| Compound | Space group | System | Method | Remark | Result | expt. |
|---|---|---|---|---|---|---|
| CaPd2As2 | I4/mmm | - | r²SCAN | - | lattice constant a 4.305 Å; lattice constant c 10.23 Å; density 7.057 g/cm³; mean distance to the nearest neighbour 2.649 Å; shortest distance between two atoms 2.452 Å | a = 4.299, c = 10.102 Å |
| fcc Ir | Fm-3m | (110) surface, 8.2 Å film | PBE | - | density of states within about 0.2 eV of the Fermi level 1.263 states/eV per atom | - |
| Ti9Se2 | Pbam | (010) surface, 15.3 Å film | PBEsol | - | surface energy 1.59 J/m2 | - |
| GaInPSb | R3m | - | PBEsol | - | volume 26.9 Å³/atom | - |
| SnGe2N4 | P21/m | (010) surface, 8.0 Å film | HSE06@PBE | - | calculated smallest direct gap 1.262 eV | - |
| B2NP | R3m | (11-20) facet, t_film = 7.3 Å | LAK | - | electron affinity 4.53 eV | - |
| InGa2Al2As5 | Cm | - | PBE | - | mean distance from As to its 4 nearest neighbours 2.527 Å | - |
| tetragonal SnO | - | two-dimensional structure, 3L | vdW-DF-cx | - | cleavage energy 0.55 J/m2 | - |
| Mn3Ir | P6_3/mmc | (0001) facet, t_film = 5.9 Å | LDA | doubtful | density of states within about 0.2 eV of the Fermi level 1.648 states/eV per atom | - |
| AlI3O9 | P6_3 | - | PBEsol | - | electron effective mass 0.67 m_e | - |
| SnO2 | - | two-dimensional structure | PBE | - | ionization potential 8.33 eV | - |
| MnAl2O4 spinel | Fd-3m | neutral O vacancy, 56-atom cell | HSE03 | - | calculated widest gap near the Fermi level 3.338 eV; calculated gap between filled and empty levels 3.338 eV; net spin moment of the cell 0.000 μB; largest spin moment on one atom 4.516 μB | - |
| ZrSSe | Imma | (1 1 0) facet, t_film = 10.7 Å | SCAN | - | ionization potential 6.02 eV | - |
| MgBC | P-6m2 | (11-20) facet, t_film = 8.5 Å | PBEsol | - | work function 3.41 eV | - |
| In4AlGaAs6 | Cm | - | r²SCAN | doubtful: it includes the strain energy of another functional's geometry | energy of mixing from In2GaAs3 and In2AlAs3 in the Imm2 structure 0.499 meV/atom | - |
| Cd3S2Te | P3m1 | neutral tellurium vacancy defect, (0001) biaxial strain ε = -3% (indexed on the ordered crystal's axes), 24 atoms per cell, elemental reference states | PBE | doubtful: it includes the strain energy of another functional's geometry | formation energy 0.09 eV | - |
| NbSnS2Se2 | Cm | - | MACE-MPA-0 (machine-learned potential) | doubtful: it includes the strain energy of another functional's geometry | formation energy -0.57 eV/atom | - |
| GeO2 | P6_3/mmc | - | PBEsol+D3(BJ) | - | calculated band gap 1.88 eV | GeO2 (rutile, P42/mnm): band gap = 4.68 eV |
| CoTi | - | (110) film, about 8 Å thick, with Ga for the outermost Ti | PW91 | - | magnetic moment 0.13 μB/atom | - |
| Bi2Sb2STeSe4 | Pm | two-dimensional structure, 2L | r2SCAN+rVV10 | doubtful | electron affinity 5.32 eV | - |
| SnPbSi4C3Ge3 | Cm | - | PBEsol | doubtful: the cell and its end members may not have kept one structure | energy of mixing from Sn2Si4C3Ge3 and Pb2Si4C3Ge3 in the Cm structure 106.9 meV/atom | - |
| zinc-blende GaN | - | (1 1 0) facet, t_film = 6.4 Å | PBE | - | surface energy 1.68 J/m2 | - |
| IrSbS | Pmn2_1 | - | PET-OMAD-S (machine-learned potential) | - | volume 19.0 Å³/atom | IrSbS (Pca21): volume = 18.23 Å³/atom (diffraction) |
| SnGeSTe | R3m | substitutional selenium impurity at the tellurium site, 1/7 substitution | r²SCAN | - | substitution energy -0.29 eV | - |
| WMoSTe3 | P3m1 | neutral molybdenum on the tungsten site, 24-atom supercell | HSE06 | - | calculated widest gap near the Fermi level 0.874 eV; calculated gap between filled and empty levels 0.874 eV | - |
| Hf2SnS6 | C2/m | - | SevenNet-l3i5+D3(BJ) (machine-learned potential) | without LO-TO splitting | highest zone-center phonon 331 cm-1 | - |
| GaAlSbP | Cm | - | r²SCAN | doubtful: it includes the strain energy of another functional's geometry | energy of mixing from GaAlP2 and GaAlSb2 in the Cm structure 69.14 meV/atom | - |
| ZrSiC2 | P63mc | (11-20) surface, 6.7 Å film | HSE06@PBE | - | calculated band gap 1.64 eV | - |
| YNbO4 | P2_1 | (1 0 0) facet, t_film = 10.2 Å | PBEsol | - | electron affinity 4.07 eV | - |
| SnSiC2 | P3m1 | Sb substituting for Sn (site 1 of 3), 1 in 9 | HSE06 | doubtful | net spin moment of the cell 0.500 μB; largest spin moment on one atom 0.010 μB | - |
| BiSbI6 | R3 | two-dimensional structure, layer number N = 1 | PBE+D3(BJ) | - | calculated smallest direct gap 2.461 eV | - |
| SiSeS | Ima2 | - | PBE+D3(BJ) | - | calculated band gap 1.96 eV | - |